{"compound": "V2MoAl", "space_group": "P4/mmm", "method": "r2SCAN", "volume [Å³ per atom]": 14.4}
{"compound": "C5H8IN3", "space_group": "P21/c", "method": "r²SCAN+rVV10", "volume [Å³ per atom]": 11.1, "experiment": "volume 11.41 Å³/atom (100 K, diffraction)"}
{"compound": "Cs2TaNiSe4", "space_group": "C2/c", "method": "r²SCAN+rVV10", "volume [Å³ per atom]": 32.7}
{"compound": "Ba2BiAlS5", "space_group": "Cmc21", "method": "r²SCAN+rVV10", "volume [Å³ per atom]": 26.5}